| Formula | Symmetry | Case | Method | Cell volume per atom [Å³/atom] | lab value |
|---|---|---|---|---|---|
| SnCuIn2 | Pm | - | DFT-PBEsol | 22 | - |
| cubic perovskite AlYO3 | - | - | WC | 10 | AlYO3 (P63/mmc): volume 12.34 Å³/atom (diffraction) |
| SnTaW2S8 | P-6m2 | - | rev-vdW-DF2 | 19 | - |
| VTi7 | P-6m2 | -1% biaxial strain in the (0001) plane | MEAM (force field) | 17 | - |
| InAlN2 | P4/mmm | - | DFT-PBE | 11 | - |
| Nb2CN | P-3m1 | -1% biaxial strain in the (0001) plane | DFT-PBEsol | 11 | - |
| Cs2SnI6 | Fm-3m | - | DFT-PBE | 49 | volume 43.67 Å³/atom (293 K, diffraction) |
| RbKMg2F6 | P4/mmm | -0.8% biaxial strain in the (001) plane | PET-OMat-S (machine-learned potential) | 14 | - |
| CuAgCo2 | P2/m | - | PET-OMat-S (machine-learned potential) | 13 | - |
| spinel Ti2LiO4 | - | +0.75% biaxial strain in the (001) plane | DFT-PBEsol | 11 | unstrained Ti2LiO4 (Fd-3m): volume 10.55 Å³/atom (diffraction) |
| VTiO4 | Cmmm | - | PET-OMat-S (machine-learned potential) | 11 | - |
| AlNiCo | Cm | +1% biaxial strain in the (001) plane | DFT-PBE | 12 | - |
| ZrHfO4 | P-4m2 | - | MACE-MPA-0 (machine-learned potential) | 12 | - |
| C15 Pd2Ca | Fd-3m | - | DFT-PBEsol | 18 | - |
| Ga4Cr | C2/m | +2% biaxial strain in the (001) plane | DFT-PBE | 17 | - |
| MgSnO3 | R3m | +2% biaxial strain in the (0001) plane | optB88-vdW | 14 | - |
| AlGaO3 | R-3 | - | SevenNet-l3i5 (machine-learned potential) | 9 | - |
| D022 Ni3Cr | - | at 6 GPa | DFT-PBEsol | 10 | - |
| GaIn3Se4 | P3m1 | -1% uniaxial strain along [0001] | PBE+D3(BJ) | 28 | - |
| Sn3SiGe4 | R3 | +2% biaxial strain in the (0001) plane | DFT (r2SCAN) | 25 | - |
| MgH4ZnO4 | P2/m | - | MACE-MPA-0+D3(BJ) (machine-learned potential) | 8 | - |
| skutterudite NiSb3 | - | -1% biaxial strain in the (110) plane | MACE-MPA-0 (machine-learned potential) | 24 | - |
| FeZnF5 | P-1 | - | PBE+U | 14 | - |
| HgK2O2 | I4/mmm | -1% uniaxial strain along [110] | PBE+SOC | 21 | unstrained HgK2O2 (I4/mmm): volume 21.42 Å³/atom (diffraction) |